InBi (F-43m)
functional: DFT (PBEsol)
lattice constant a: 6.721 Å
density: 7.083 g/cm³
mean distance to the nearest neighbour: 2.910 Å
shortest distance from Bi to another atom: 2.910 Å

Ir2AgCuAl12 (No. 156), at 15 GPa
functional: r2SCAN meta-GGA
lattice constant a: 4.199 Å
lattice constant c: 14.89 Å
density: 6.426 g/cm³
mean distance to the nearest neighbour: 2.441 Å
shortest distance from Ir to its first shell of neighbours: 2.415 Å
longest distance from Ir to its first shell of neighbours: 2.821 Å

Cd3Hg3Be5ZnS12 (No. 157)
functional: r2SCAN meta-GGA
lattice constant a: 6.556 Å
lattice constant c: 12.97 Å
density: 4.931 g/cm³
mean distance to the nearest neighbour: 2.270 Å
shortest distance from Hg to its first shell of neighbours: 2.480 Å
longest distance from Hg to its first shell of neighbours: 2.546 Å

InSn (No. 156)
functional: r2SCAN meta-GGA
lattice constant a: 3.298 Å
lattice constant c: 11.43 Å
density: 7.201 g/cm³
mean distance to the nearest neighbour: 3.298 Å

SrPbZr2O6 (No. 25)
functional: DFT (PBE)
lattice constant a: 4.158 Å
lattice constant b: 8.349 Å
lattice constant c: 4.272 Å
density: 6.420 g/cm³
mean distance to the nearest neighbour: 2.162 Å

Zn3InGaO6 (No. 160), +1.2% biaxial strain in the (0001) plane
functional: DFT (PBEsol)
lattice constant a: 3.333 Å
lattice constant c: 41.01 Å
density: 6.018 g/cm³
mean distance to the nearest neighbour: 1.977 Å
shortest distance from In to its first shell of neighbours: 2.197 Å
longest distance from In to its first shell of neighbours: 2.203 Å

GdAuAgIn4 (No. 62)
functional: PBE+U
lattice constant a: 18.65 Å
lattice constant b: 4.628 Å
lattice constant c: 7.702 Å

Ru2PtAg (P3m1), at 8 GPa
functional: r2SCAN meta-GGA
lattice constant a: 2.722 Å
lattice constant c: 26.92 Å
density: 14.57 g/cm³
mean distance to the nearest neighbour: 2.648 Å
shortest distance from Ag to its first shell of neighbours: 2.722 Å
longest distance from Ag to its first shell of neighbours: 2.868 Å

CdPbPCl (No. 156)
functional: rev-vdW-DF2
lattice constant a: 3.419 Å
lattice constant c: 20.03 Å
density: 6.320 g/cm³
mean distance to the nearest neighbour: 2.816 Å

Ba2TiSnO6 (No. 123), +3% biaxial strain in the (001) plane
functional: r2SCAN meta-GGA
lattice constant a: 4.196 Å
lattice constant c: 7.966 Å
density: 6.359 g/cm³
mean distance to the nearest neighbour: 2.192 Å
shortest distance from O to its first shell of neighbours: 1.921 Å
longest distance from O to its first shell of neighbours: 2.098 Å

BiGaO3 (R3c)
functional: DFT (PBEsol)
lattice constant a: 5.525 Å
lattice constant c: 13.67 Å
density: 9.006 g/cm³
mean distance to the nearest neighbour: 2.015 Å
shortest distance from Bi to its first shell of neighbours: 2.312 Å
longest distance from Bi to its first shell of neighbours: 2.467 Å

CsNiF4 (No. 85)
functional: PBE+U
lattice constant a: 7.851 Å
lattice constant c: 6.381 Å

V3Tl2O8 (No. 100)
functional: PBE+U
lattice constant a: 9.062 Å
lattice constant c: 5.698 Å

SrCuOS (No. 47)
functional: DFT (PBE)
lattice constant a: 3.897 Å
lattice constant b: 4.295 Å
lattice constant c: 4.415 Å
density: 4.476 g/cm³
mean distance to the nearest neighbour: 2.351 Å

CaCrSiO5 (C2/c)
functional: PBE+U
lattice constant a: 6.605 Å
lattice constant b: 8.738 Å
lattice constant c: 6.992 Å
β of the conventional cell: 114.4 °

RuAgO3 (No. 227), +0.5% uniaxial strain along [111]
functional: DFT-LDA
lattice constant a: 9.894 Å
density: 7.048 g/cm³
mean distance to the nearest neighbour: 2.012 Å
shortest distance from Ru to its first shell of neighbours: 1.900 Å
longest distance from Ru to its first shell of neighbours: 1.907 Å
mean transverse strain: -0.143 %

Hf2ZrNb3N6 (No. 156), +1% biaxial strain in the (0001) plane
functional: DFT-LDA
lattice constant a: 3.163 Å
lattice constant c: 15.12 Å
density: 10.28 g/cm³
mean distance to the nearest neighbour: 2.207 Å
shortest distance from Hf to its first shell of neighbours: 2.207 Å
longest distance from Hf to its first shell of neighbours: 2.226 Å

Sr2ZrSnO6 (No. 83)
functional: DFT (PBEsol)
lattice constant a: 5.710 Å
lattice constant c: 4.157 Å
density: 5.896 g/cm³
mean distance to the nearest neighbour: 2.173 Å

Ba3ZrSn2O9 (No. 123), -1.2% biaxial strain in the (001) plane
functional: DFT (PBE)
lattice constant a: 4.153 Å
lattice constant c: 12.63 Å
density: 6.743 g/cm³
mean distance to the nearest neighbour: 2.252 Å
shortest distance from Ba to its first shell of neighbours: 2.937 Å
longest distance from Ba to its first shell of neighbours: 2.978 Å

Gd2CuGa3 (No. 194)
functional: PBE+U
lattice constant a: 5.599 Å
lattice constant c: 8.634 Å

Ag4FCl3 (P4/mmm), +0.5% biaxial strain in the (110) plane
functional: DFT (PBEsol)
lattice constant a: 3.798 Å
lattice constant c: 10.49 Å
density: 6.110 g/cm³
mean distance to the nearest neighbour: 2.493 Å
shortest distance from F to its first shell of neighbours: 2.376 Å
longest distance from F to its first shell of neighbours: 2.376 Å

LaLi2AlO4 (No. 12), at 10 GPa
functional: DFT (PBEsol)
lattice constant a: 11.45 Å
lattice constant b: 3.066 Å
lattice constant c: 5.696 Å
density: 4.634 g/cm³
mean distance to the nearest neighbour: 1.893 Å

SiGe7 (Cm), -1% biaxial strain in the (010) plane
functional: r2SCAN meta-GGA
lattice constant a: 14.67 Å
lattice constant b: 3.988 Å
lattice constant c: 6.809 Å
density: 5.049 g/cm³
mean distance to the nearest neighbour: 2.413 Å
shortest distance from Ge to its first shell of neighbours: 2.390 Å

FeB (No. 62), +2% biaxial strain in the (010) plane
functional: DFT (PBEsol)
lattice constant a: 5.426 Å
lattice constant b: 2.878 Å
lattice constant c: 4.037 Å
density: 7.023 g/cm³
mean distance to the nearest neighbour: 1.950 Å
shortest distance from Fe to its first shell of neighbours: 2.120 Å
lab value: FeB (Pnma): a = 5.502, b = 2.948, c = 4.06 Å (300 K, diffraction, on the paper's own axes); unstrained FeB (Pnma): density = 6.71 g/cm³ (X-ray density)

LiAgF2 (No. 166)
functional: DFT (PBEsol)
lattice constant a: 2.952 Å
lattice constant c: 18.63 Å
density: 5.412 g/cm³
mean distance to the nearest neighbour: 2.017 Å

Nd2ZnTiO6 (P4/mmm), at 5 GPa
functional: DFT (PBEsol)
lattice constant a: 3.814 Å
lattice constant c: 7.797 Å
density: 7.286 g/cm³
mean distance to the nearest neighbour: 2.041 Å
shortest distance from Zn to its first shell of neighbours: 1.907 Å
longest distance from Zn to its first shell of neighbours: 2.014 Å

TaNbRu6 (No. 123)
functional: r2SCAN meta-GGA
lattice constant a: 3.876 Å
lattice constant c: 7.752 Å
density: 12.55 g/cm³
mean distance to the nearest neighbour: 2.740 Å
shortest distance from Nb to its first shell of neighbours: 2.741 Å
longest distance from Nb to its first shell of neighbours: 2.742 Å

MgZn3O4 (No. 160)
functional: DFT (PBEsol)
lattice constant a: 3.229 Å
lattice constant c: 31.49 Å
density: 4.982 g/cm³
mean distance to the nearest neighbour: 1.971 Å
shortest distance from Mg to its first shell of neighbours: 1.964 Å
longest distance from Mg to its first shell of neighbours: 1.977 Å

LiGd2ZnIn2 (No. 187)
functional: DFT (PBE)
lattice constant a: 4.798 Å
lattice constant c: 7.216 Å
density: 7.116 g/cm³
mean distance to the nearest neighbour: 2.948 Å

α-CsPbI3 (No. 221), at 1 GPa
functional: DFT (PBEsol)
lattice constant a: 6.155 Å
density: 5.133 g/cm³
mean distance to the nearest neighbour: 3.332 Å
shortest distance from Pb to its first shell of neighbours: 3.078 Å
longest distance from Pb to its first shell of neighbours: 3.078 Å
change in volume: -5.017 %
lab value: CsPbI3 (cubic perovskite, Pm-3m) at ambient pressure: a = 6.289 Å

Ti3C2 (No. 160), +2% biaxial strain in the (0001) plane
functional: DFT (PBE)
lattice constant a: 3.154 Å
lattice constant c: 21.83 Å
density: 4.439 g/cm³
mean distance to the nearest neighbour: 2.116 Å
shortest distance from Ti to its first shell of neighbours: 2.076 Å
longest distance from Ti to its first shell of neighbours: 2.241 Å

FeB-type TiB, -2% biaxial strain in the (001) plane
functional: DFT (PBEsol)
lattice constant a: 5.939 Å
lattice constant b: 2.973 Å
lattice constant c: 4.567 Å
density: 4.832 g/cm³
mean distance to the nearest neighbour: 2.034 Å
shortest distance from Ti to its first shell of neighbours: 2.294 Å
lab value: TiB (Pnma): a = 6.12, b = 3.06, c = 4.56 Å (diffraction, on the paper's own axes); unstrained TiB (Pnma): density = 4.57 g/cm³